Computed values

compound & symmetry & case & method & remark & result & lab value \\
\hline
tetragonal ordered Mg0.5Zn0.5O & #115 & - & LDA & - & calculated minimum direct band gap 2.117 eV & Mg0.5Zn0.5O (alloy, P63mc): band gap = 4.5 eV (film) \\
orthorhombic AlBN2 & #38 & at 1 GPa & r2SCAN+rVV10 & - & calculated minimum direct band gap 3.490 eV & - \\
orthorhombic Al2BaO6Zr & #44 & - & HSE06@PBE & - & calculated band gap Eg 5.25 eV & - \\
NaVO2 & R-3m & +1.5% biaxial strain in the (001) plane & PBEsol & not the ground state; without LO-TO splitting & ω_max(Γ) 501 cm⁻¹ & - \\
trigonal Al2LaO6Sc & #164 & - & PBE & - & c13 144.4 GPa; c33 265.1 GPa; c44 115.7 GPa; VRH Poisson's ratio 0.320; polycrystalline P-wave velocity 7.468 km/s; polycrystalline shear wave velocity 3.847 km/s & - \\
rhombohedral C2SnTi & #166 & -1.2% biaxial strain in the (0001) plane & PBEsol & - & DOS within ~0.2 eV of EF 0.216 states/eV per atom; ⟨vF⟩ 5.259 10⁵ m/s; total energy per atom referenced to zero strain 5.613 meV/atom; ⟨σ∥⟩ (tension positive) -5.883 GPa & - \\
GeSe2 & - & sheet & r2SCAN & - & ionization potential (IP) 5.94 eV & - \\
rhombohedral Co3GePdSi3 & #146 & - & MACE-MPA-0 (machine-learned potential) & - & c44 74.01 GPa & - \\
orthorhombic Ba2F12TaY & #21 & +2% uniaxial strain along [010] & AM05 & - & calculated minimum direct band gap 4.756 eV & - \\
2H-WSe2 & P63/mmc & at 6 GPa & GFN1-xTB (tight binding) & - & softest optical mode frequency at q = 0 (negative if unstable) 39.79 cm⁻¹ & - \\
WMoNi5Ir & Amm2 & on the lattice of WMoRu5Ir & SCAN & - & DOS within ~0.2 eV of EF 0.954 states/eV per atom & - \\
SiGe & Cc & - & LDA & doubtful: the gap is so narrow that the bands may be crossed or inverted & calculated minimum direct band gap 0.310 eV & - \\